Calculated properties

Ga4In3P6As (space group R3m), -3% biaxial strain in the (0001) plane by r²SCAN+D3(BJ) → V/N 21.6 Å^3/atom
Ta2N (space group P63/mmc) by DFT-HSE06 → V/N 13.3 Å^3/atom
indium telluride (In3Te4) (space group R-3m), -1.5% uniaxial strain along [1-100] by BEEF-vdW → V/N 33.4 Å^3/atom
hafnium titanium phosphide (HfTiP) (space group P4/nmm) by r²SCAN+SOC → V/N 16.0 Å^3/atom
titanium nickel boride (Ti2NiB2) (space group P4/mbm) by DFT-r2SCAN → V/N 10.3 Å^3/atom
LiY2RuO6 (space group P21/c) by DFT-r2SCAN (remark: not the ground state) → V/N 11.2 Å^3/atom
Y2CuAgSn intermetallic (space group Amm2), at 6 GPa by DFT (LDA) → V/N 19.8 Å^3/atom
ordered ZnS0.25Se0.25Te0.5 (space group Cm), -1.5% uniaxial strain along [010] by DFT-PBEsol → V/N 24.1 Å^3/atom
Ag4Co (space group I4/m) by SevenNet-l3i5 (machine-learned potential) → V/N 17.0 Å^3/atom
barium calcium tantalum oxide (Ba2CaTaO6) (space group C2/m) by DFT-r2SCAN → V/N 15.4 Å^3/atom
tin platinum telluride (SnPt3Te8) (space group C2/m) by r²SCAN+D3(BJ)-ATM → V/N 26.8 Å^3/atom
ordered Ge0.125Si0.875 (space group R3) by PET-OMat-S (machine-learned potential) → V/N 18.8 Å^3/atom
SrLaPt4 intermetallic (space group C2/m) by DFT-r2SCAN → V/N 23.3 Å^3/atom
LiScBr4 (space group P2/m) by PET-OMAD-S+D3(BJ) (machine-learned potential) → V/N 24.5 Å^3/atom
ordered Mg0.8Zn0.2S0.4Te0.4Se0.2 (space group Cm) by MACE-MPA-0 (machine-learned potential) → V/N 27.4 Å^3/atom
rubidium copper hafnium sulfide (Rb2Cu2HfS4) (space group C222), -1.5% uniaxial strain along [001] by HSEsol → V/N 23.5 Å^3/atom
Ca2ScAuO6 (space group Fm-3m) by MACE-MPA-0 (machine-learned potential) → V/N 12.9 Å^3/atom
GeHfN2O (space group Cm) by DFT-PBEsol → V/N 17.5 Å^3/atom
cadmium hafnium nitride (CdHfN2) (space group R-3m) by DFT-PBEsol → V/N 12.5 Å^3/atom
CuAuSn (space group I4/mmm), +3% uniaxial strain along [110] by MACE-MPA-0 (machine-learned potential) → V/N 19.0 Å^3/atom
rutile-type iridium oxide, -1% uniaxial strain along [100] by r²SCAN+SOC → V/N 10.6 Å^3/atom; vs experiment: unstrained IrO2 (P42/mnm): volume = 10.68 Å³/atom (diffraction)
scandium platinum phosphide (ScPtP) (space group F-43m) by WC → V/N 17.8 Å^3/atom
Hf2ZrGa3Al6 intermetallic (space group Fmmm), at 6 GPa by HISS+SOC → V/N 16.3 Å^3/atom
C54 titanium disilicide by DFT-r2SCAN → V/N 14.0 Å^3/atom; vs experiment: volume = 14.14 Å³/atom (diffraction)
AcZn2VN4 (space group I-42m) by DFT-PBEsol → V/N 13.0 Å^3/atom
ordered SiS0.5Te0.5Se (space group Cm) by PET-OMAD-S+D3(BJ) (machine-learned potential) → V/N 25.6 Å^3/atom
PdIn2ClBr3 (space group Amm2) by SevenNet-0 (machine-learned potential) → V/N 32.3 Å^3/atom
B2NP (space group P-4m2), -3% biaxial strain in the (110) plane by mBEEF → V/N 8.1 Å^3/atom
Ta3ZrSi4Te4 (space group I4mm), -1.2% biaxial strain in the (001) plane by r²SCAN+D3(BJ) → V/N 20.9 Å^3/atom
TaAu (space group P4/mmm) by DFT-r2SCAN → V/N 17.3 Å^3/atom
ordered Hg0.5Zn0.5S0.25Se0.75 (space group R3m) by DFT-PBEsol → V/N 24.6 Å^3/atom
GaAl2As2P (space group I-4m2) by PET-MAD-S 1.6 (machine-learned potential) → V/N 22.1 Å^3/atom